DFT results

DFT (r2SCAN) predicts that YPd₂In (space group P6₃/mmc) has a volume of 20.2 Å³ per atom.
DFT (r2SCAN) predicts that LiLa₂Ni₄Ge₃ (space group P-4m2) has an E_f of -0.60 eV per atom.
Boltzmann equation in r2SCAN, with As's mass set to 209 gives W₂SbAs₃O₁₂ (space group Pm) (temperature: 300, mass of: As, mass: 209.0) a wave-like tunneling fraction of the lattice thermal conductivity at room temperature from the Boltzmann transport equation in r2SCAN with the mass of one element altered of 6.52 %, a relative weight of four-phonon processes in the scattering of heat-conducting phonons at room temperature after changing the mass of one atomic species (r2SCAN Boltzmann transport) of 5.3 %, a mean free path Λ50 at which the normalized cumulative κ_lat reaches 0.5 (r²SCAN BTE, one element's mass modified, T = 300 K) of 26.2 nm, a κL along a at room temperature (BTE, r2SCAN, one element's mass modified) of 4.05 W/mK, a b-direction κph at room temperature from the Peierls–Boltzmann equation at the r²SCAN level, with one element assigned a different atomic mass of 6.94 W/mK and a r²SCAN Boltzmann transport lattice thermal conductivity κ_lat along c at room temperature with an artificial mass for one element of 4.11 W/mK.
vdW-DF3-opt2 predicts that Sc2GeTe4 (space group C2/m) has an E_f of -0.88 eV per atom.
DFT (r2SCAN) gives an Ag₃NSeO₃(11-20) slab (space group R3c) an ionization potential of 5.40 eV.
r2SCAN+rVV10 gives CsHS₃ (space group P2₁) a volume of 26.6 Å³ per atom.
In experiments on LiNbO2 (P63/mmc), the volume is 9.66 Å³/atom (diffraction). hybrid DFT (HSE06) gives lithium niobite (LiNbO₂) a volume of 9.4 Å³ per atom.
Boltzmann equation in r2SCAN, with Gd's mass set to 88.9 predicts that Gd₃InO₆ (space group R-3) (temperature: 300, mass of: Gd, mass: 88.9) (remark: without scattering by spins) has a b-direction κph at room temperature from the Peierls–Boltzmann equation at the r²SCAN level, with one element assigned a different atomic mass of 11.10 W/mK and a r²SCAN Boltzmann transport lattice thermal conductivity κ_lat along c at room temperature with an artificial mass for one element of 10.01 W/mK.
anisotropic Eliashberg theory in r2SCAN predicts that Nd₂Zn₂Ga₃ (space group Cmcm) has an anisotropic Migdal–Eliashberg critical temperature Tc (r²SCAN, SOC-corrected where applicable) of 0.1 K.
DFT (r2SCAN) gives Ca3La2Sb3O14 (space group C2/m) (remark: the magnetic order is undecided) a magnetic moment of 0.05 μB per atom.
DFT (r2SCAN) predicts that BiSbO₄ (space group P-1) has a D_calc of 8.13 g/cm³, a signed distance to the hull of all other phases (positive above) of 31 meV atom⁻¹ and an atomization energy per atom of 4.15 eV per atom.
phonons alone in r2SCAN, at 300 K predicts that Mg₂Ag (space group I4/mmm) has an electron mean free path λ at room temperature (r2SCAN, with any SOC correction) of 26.2 nm and a ρph(300 K) from r2SCAN with any SOC correction of 4.56 micro-ohm cm.
DFT (r2SCAN) gives a cubic Mg₂Sn(110) slab a γ_surf of 0.66 J m⁻².
strained cells' stresses (r2SCAN+rVV10) gives wurtzite ZnS an AMSET input longitudinal modulus of 127 GPa.
r2SCAN+rVV10 gives the (10-1) surface of K3SbO4 (space group P2/c) an ionization potential of 4.18 eV.
DFT-PBEsol gives ZrNb2C3 (space group P-3m1) an electron-phonon resistivity at 300 K of 21.7 micro-ohm cm.
DFT (r2SCAN) gives a Fe₈Ir(101) slab (space group I4/mmm) a γ_surf of 2.58 J m⁻².
DFT (r2SCAN) predicts that BaPd₂In₃ (space group Cmcm) has an E_f of -0.64 eV per atom.
Boltzmann equation in r2SCAN+rVV10, with Cd's mass set to 65.4 gives CdZn3Te4 (space group P-43m) (temperature: 300, mass of: Cd, mass: 65.4) a κl,avg (300 K, BTE, r2SCAN, mass of one element modified) of 10.35 W/mK, a largest eigenvalue of κ_lat (r2SCAN, phonon BTE, T = 300 K, one element's mass altered) of 10.35 W/mK, a lowest directional κL at room temperature (r2SCAN, phonon BTE, mass of one element altered) of 10.35 W/mK, a ratio of κph along the most conductive direction to that along the least conductive at room temperature with one element assigned a different mass (Boltzmann transport, r²SCAN meta-GGA) of 1.00, a κ_lat (avg., isotopically pure, 300 K, r2SCAN-BTE, mass of one element modified) of 10.60 W/mK and a mean relative phonon linewidth at room temperature (BTE, r2SCAN, one element's mass changed) of 1.11 %.
r2SCANh predicts that BiScO₄ (space group I4₁md) has a computed band gap of 1.28 eV.
As measured, Mo9Se11 (P63/m) has a volume of 23.29 Å³/atom (293 K, diffraction). DFT (r2SCAN) gives Mo₉Se₁₁ (space group P6₃/m) a volume of 24.1 Å³ per atom.
DFT (r2SCAN) gives Sr₃RuO₆ (space group P2₁/c) an absorption length at 30.4 nm (TDDFT) of 17.6 nm, an absorption length at 58.4 nm (TDDFT) of 10.1 nm, a reflectivity at 30.4 nm (TDDFT) of 1.79 % and a reflectivity at 58.4 nm (TDDFT) of 5.1 %.
r2SCAN+rVV10, without spin-orbit coupling, averaged at 300 K, over all directions predicts that Cu₉In₁₁Se₂₀ (space group I-4) has a mean hole effective mass mh* of 2.22 m₀.
DFT (r2SCAN) gives n = 3 Ruddlesden–Popper Sr₄Ti₃O₁₀ an E_f of -3.41 eV per atom.